Q: What does PET-OMat-S (machine-learned potential) give for FeB (Pnma) (+1% biaxial strain in the (010) plane)?
A: The E_strain is 1.826 meV atom⁻¹ and the average in-plane stress (tensile positive) is 3.754 GPa.

Q: What does DFT (PBE) give for tetragonal Sc2O2Te (I4/mmm)?
A: The lowest zone-center optical phonon frequency (negative if imaginary) is 49.37 cm^-1.

Task: estimate the DFT (PBEsol) result for trigonal MgSiNSb (P3m1).
Answer: lowest zone-center optical phonon frequency (negative if imaginary) 111.0 cm^-1

Task: estimate the hybrid DFT (HSE06) result for monoclinic InSc5N6 (P2/m) (+2.4% biaxial strain in (001), no Poisson relaxation).
Answer: theoretical direct gap E_g,dir 1.516 eV

Task: estimate the DFT (PBE) result for monoclinic MoNbGe2Si2 (Pm) (-1.5% equibiaxial strain in (001)).
Answer: volume 15.4 Å³ per atom

When SiC (P63mc) is measured, the volume is 10.36 Å³/atom (6-layer polytype, diffraction).
Q: What does PBE+D3 give for 6H-carborundum (P63mc before relaxation)?
A: The volume is 10.4 Å³ per atom.

Q: What does AM05 give for L12-ordered AgCu3 (remark: doubtful)?
A: The Fermi velocity averaged over the Fermi surface is 8.846 10⁵ m/s.

Q: What does SevenNet-l3i5 (machine-learned potential) give for Pb2HfTiO6 (Pmm2) (-2% biaxial strain in the (001) plane)?
A: The volume is 14.1 Å³ per atom.

Task: estimate the DFT (PBE) result for trigonal Pb6S5Se (P-3m1) (+1.2% equibiaxial strain in (0001)).
Answer: lattice parameter a 4.321 Å, length of lattice vector c 20.67 Å, density 7.366 g/cm3, average distance from each atom to its closest neighbor 3.025 Å, shortest center-to-vertex distance in the S coordination polyhedron 3.016 Å and distance from S to its farthest first-shell neighbor 3.020 Å

Q: What does DFT (r2SCAN) give for orthorhombic ZrTiPb2O6 (Amm2) (remark: doubtful: it includes the strain energy of another functional's geometry)?
A: The enthalpy of formation is -2.68 eV/atom.

Q: What does DFT (PBE) give for cubic GaAgSi (F-43m)?
A: The enthalpy of formation is 0.17 eV/atom.

Measurements on In0.5Ga0.5N (alloy, wurtzite, P63mc) find a band gap of 1.75 eV (film, 295 K, optical absorption).
Task: estimate the HSE06@PBE result for orthorhombic GaInN2 (Pmc21) (uniaxial [001] strain of -0.5%).
Answer: theoretical direct gap E_g,dir 1.435 eV

Q: What does DFT (PBE) give for trigonal Al3GaIn2N6 (P31m) (uniaxial [0001] strain of -1.2%)?
A: The average transverse strain is 0.280 %.

Q: What does DFT (PBE) give for MoRu (P-6m2)?
A: The lowest zone-center optical phonon frequency (negative if imaginary) is 131.7 cm^-1.

Q: What does MACE-MPA-0 (machine-learned potential) give for tetragonal Cd3SeTe2 (I-4m2) (-0.8% equibiaxial strain in (001))?
A: The E_strain is 0.472 meV atom⁻¹ and the average in-plane stress (tensile positive) is -0.276 GPa.

Task: estimate the rigid-ion Morse (force field) result for Ba2LiScO4 (P4/mmm) (+0.5% biaxial strain in the (001) plane).
Answer: E_strain 0.405 meV atom⁻¹ and average in-plane stress (tensile positive) 0.710 GPa

Measurements on RuAl (Pm-3m) find a formation enthalpy of -124 kJ/mol (give or take 0.017, by direct synthesis calorimetry).
Q: What does MACE-MPA-0 (machine-learned potential) give for B2 ruthenium monoaluminide (Pm-3m)?
A: The enthalpy of formation is -0.67 eV/atom.

Experimentally, unstrained AlP (zinc blende, F-43m) has a band gap of 2.43 eV (298 K).
Q: What does DFT (PBEsol) give for cubic aluminum monophosphide (Pa-3) (at the lattice parameters of AlAs)?
A: The theoretical VBM–CBM gap is 0.84 eV.

Q: What does DFT (PBEsol) give for monoclinic Zn3MgO4 (Pm) (+2.25% [001]/[100] shear strain)?
A: The average distance from each atom to its closest neighbor is 1.971 Å, the shortest center-to-vertex distance in the O coordination polyhedron is 1.960 Å and the distance from O to its farthest first-shell neighbor is 1.992 Å.

When unstrained NbCrF6 (I4/mmm) is measured, the volume is 16.22 Å³/atom (293 K, diffraction).
Task: estimate the PBE+U result for tetragonal NbCrF6 (I4/mmm) (+4.5% equibiaxial strain in (001)).
Answer: volume 19.2 Å³ per atom

Q: What does DFT (r2SCAN) give for Nb5MoC3N3 (P3m1)?
A: The lattice parameter a is 3.013 Å, the length of lattice vector c is 16.50 Å, the density is 8.174 g/cm3 and the average distance from each atom to its closest neighbor is 2.186 Å.

In the lab, Si0.75Ge0.25 (diamond-type random alloy, Fd-3m) shows a highest zone-centre phonon of 502 cm⁻¹ (film, 300 K, Raman scattering).
Q: What does SCAN give for GeSi3 (R3m) (at 1.5 GPa) (remark: without LO-TO splitting)?
A: The ω_max(Γ) is 512 cm^-1.

Task: estimate the DFT (LDA) result for cubic NiCoCu2 (Fm-3m) (at a pressure of 6 GPa).
Answer: volume 10.3 Å³ per atom

Q: What does DFT (PBE) give for trigonal Zn3Cd3S4Se2 (P3m1) (-3% biaxial strain in (0001), no Poisson relaxation)?
A: The harmonic average of the effective mass of holes over crystal directions is 0.407 m_0, the E_strain is 19.41 meV atom⁻¹ and the average in-plane stress (tensile positive) is -4.267 GPa.